crystal	symmetry	system	experimental value	method	remark	result
cotunnite HfO₂	Pnma	(001) in-plane biaxial strain of -2.4%	unstrained HfO2 (monoclinic, P21/c): smallest direct gap = 5.61 eV (powder, 300 K, diffuse reflectance)	HSE06	-	calculated minimum vertical band gap 4.947 eV; strain energy 17.54 meV atom⁻¹; mean in-plane normal stress in the tension-positive convention -12.32 GPa
B2 ZnMn	Pm-3m	-	-	AM05	-	calculated Eg 0.0 eV
8H-ZnS	-	(101̄0) in-plane biaxial strain of -3.6%	unstrained ZnS (8H, P63mc): band gap = 3.83 eV	PBEsol	-	calculated minimum vertical band gap 2.125 eV
CsAgMgTe2	I-4m2	-1.5% uniaxial strain along [100]	-	PBEsol+D3(BJ)-ATM	-	average volume per atom 30 Å³/atom
BaGa₂H₂	P3̄m1	-	volume = 17.40 Å³/atom (diffraction)	r²SCAN	-	average volume per atom 18 Å³/atom
NbPt₂	Immm	applied [100]–[001] shear of +4.5%	-	PBEsol	-	calculated Eg 0.0 eV
PdAu₅	Cmmm	in the NiAu₅ lattice	-	PBEsol	without LO-TO splitting	highest-frequency Γ mode without LO–TO splitting 186 1/cm
Cs₆OPo₂	P3̄m1	-	-	HSE06	-	calculated minimum vertical band gap 2.229 eV
ordered Mg₀.₂₅Cd₀.₂₅Hg₀.₅Te	Cm	-	-	PBEsol	without LO-TO splitting	highest-frequency Γ mode without LO–TO splitting 247 1/cm
TiTaMo₂	F4̄3m	-	-	HSE06	-	near-Fermi-level density of states (DOS, window half-width ≈ 0.2 eV) 0.924 states/eV per atom; avg. Fermi velocity vF 6.107 10⁵ m/s
Ti₄ZnCoN₂	Amm2	-	-	HSE06	doubtful: the cell and its end members may not have kept one structure	mixing enthalpy with respect to Cmcm Ti₂ZnN and Cmcm Ti₂CoN -1.289 meV atom⁻¹
Sn3SeS5	P3m1	-	-	HSE06+D3(BJ)	-	calculated minimum vertical band gap 2.143 eV